First-principles data

| Crystal | Symmetry | System | Method | Remark | Result | observed |
|---|---|---|---|---|---|---|
| cubic Ba2 O6 S1 Sr1 | Fm-3m | - | optB88-vdW | - | incompressibility 120 GPa | - |
| CsRbAu2O4 | Amm2 | - | DFT-PBEsol | - | atomic volume 23.0 Å^3/atom | - |
| tetragonal Ag2 Ni1 Si1 | I-4m2 | - | DFT (r2SCAN) | doubtful: it relaxed to a cell whose proportions differ from the given one's by over 8% | heat of formation 0.22 eV/atom | - |
| monoclinic magnesium tantalate (MgTa2O6) | C2/m | - | DFT-PBEsol | - | atomic volume 12.3 Å^3/atom | MgTa2O6 (P42/mnm): volume 11.38 Å³/atom (diffraction) |
| Z-phase TaCrN | P4/nmm | -0.75% biaxial strain in the (001) plane | DFT (r2SCAN) | - | atomic volume 10.9 Å^3/atom | - |
| tetragonal Ge1 Ni2 Pd1 Pt1 Si1 | P4mm | -2.4% axial strain in the [110] direction | WC | - | DOS within ~0.2 eV of EF 0.190 states/eV per atom | - |
| RuIr2Cu | P4/mmm | - | PET-OMat-S (machine-learned potential) | without LO-TO splitting | maximum zone-center phonon frequency (no LO-TO splitting) 230 1/cm | - |
| NbPd2Cu | P4/mmm | - | TPSS | doubtful: a missing or small moment may come from starting with too little spin, or none | largest local spin magnetic moment μ_spin 0.001 μ_B | - |
| monoclinic ordered Sc2Se1.5Te1.5 | Cm | - | r2SCAN+D3(BJ) | - | atomic volume 26.6 Å^3/atom | - |
| rhombohedral Li2 Rb1 Sb1 | R-3m | - | PBEsol+D3(BJ) | - | hole effective mass (harmonic mean over directions) 0.292 m₀ | - |
| rhombohedral Au2 Pd1 Sn1 | R3m | - | TM | - | heat of formation -0.08 eV/atom | - |
| tetragonal ordered AlP0.4As0.6 | I-4m2 | - | GFN1-xTB (tight binding) | - | atomic volume 21.5 Å^3/atom | - |